Crystal, Symmetry, System, Method, Remark, Result, observed
SrTiF6, R-3m, -, DFT (PBEsol), -, cell volume per atom 12.9 Å³/atom, -
SbSeO, I4/mmm, -, MACE-MPA-0 (machine-learned potential), without LO-TO splitting, ω_max(Γ) 340 cm^-1, -
AuCu5Sn2, Pmm2, -, mBEEF, doubtful: it includes the strain energy of another functional's geometry, E_form -0.06 eV per atom, -
Cu3HgTe4, P-43m, -, DFT (PBEsol), -, density of states within about 0.2 eV of the Fermi energy 0.556 states/eV per atom, -
Hg3SiS2F6, P-3m1, -, MS0, -, calculated lowest direct band-gap energy E_dir 3.487 eV, -
MnFe6Ni7, P4/mmm, -, PET-OMat-S (machine-learned potential), -, K0 164 GPa, -
CH7N7O4, Pc, -, r2SCAN+D3(BJ), doubtful, directionally averaged hole effective mass (harmonic mean) 4.704 m_e, -
Ti3MoPd2, P-3m1, pressure: 4 GPa, BEEF-vdW, -, density of states within about 0.4 eV of the Fermi energy 1.028 states/eV per atom, -
YNiCu, Pmma, -1% biaxial strain in the (100) plane, hybrid DFT (HSE06), -, calculated band gap Eg 0.00 eV, -
Ta8Ni, I4/mmm, -, DFT (PBEsol), -, cell volume per atom 16.9 Å³/atom, -
CaBi2S4, I422, -, evGW0@r2SCAN, -, calculated band gap Eg 0.98 eV, -
NpFe2Ge2, I4/mmm, -, DFT (PBEsol), doubtful, calculated band gap Eg 0.00 eV, -
Ni2B, I4/mcm, shear strain of +6.75% between the [001] and [100] directions, DFT (PBEsol), -, density of states within about 0.2 eV of the Fermi energy 0.608 states/eV per atom; strain energy 12.02 meV atom⁻¹; shear component of the stress tensor 6.777 GPa, -
LaTiNbO6, P-31c, -, DFT (r2SCAN), doubtful, effective mass of electrons 3.18 m_e, -
Ti4CdAg, Pmmn, -, DFT (r2SCAN), -, Debye temperature ΘD from the average sound velocity 328.1 K, -
YAg2Pb2, I4/mmm, -, DFT (r2SCAN), -, cell volume per atom 25.3 Å³/atom, -
orthorhombic tridymite (SiO2), C222_1, "uniaxial ε_[100] = +2%, ε⊥ = 0", MS-B86bl, doubtful, directionally averaged hole effective mass (harmonic mean) 2.085 m_e, -
face-centered cubic Ar, -, pressure: 3 GPa, r2SCAN+D3(BJ), -, cell volume per atom 27.2 Å³/atom, -
NaBa2O6At, Fm-3m, "uniaxial ε_[001] = -3.6%, ε⊥ = 0", hybrid DFT (HSE06), -, calculated band gap Eg 2.99 eV, -
Cu4Zn3, Immm, at 2.5 GPa, AM05, -, density of states within about 0.2 eV of the Fermi energy 0.260 states/eV per atom, -
Lu2IrCo, P4/mmm, -, PET-OMat-S (machine-learned potential), -, G_Hill 56.98 GPa; modulus of elasticity (Hill average) 147.9 GPa; elastic tensor component C11 195.9 GPa; elastic tensor component C12 83.11 GPa; elastic tensor component C13 83.88 GPa; elastic tensor component C33 205.0 GPa, -
monoclinic ZrO2, P2_1/c, shear strain of +3% between the [010] and [100] directions, MVS, -, calculated band gap Eg 4.35 eV, unstrained ZrO2 (P21/c): band gap 5.5 eV
GaBP2, P-4m2, -, DFT (PBEsol), -, Debye temperature ΘD from the average sound velocity 617.9 K, -
Sc2IrCo, I4_1/amd, -, DFT (PBEsol), -, calculated band gap Eg 0.00 eV, -